{"formula": "R-Nb2O5", "sg": "C2/m", "case": "+2% uniaxial strain along [100]", "xc": "GW (G0W0 from PBE)", "theoretical direct band gap [eV]": 4.167, "measured": "unstrained Nb2O5 (orthorhombic T-phase, Pbam): band gap 3.42 eV (powder, UV-vis spectroscopy)"}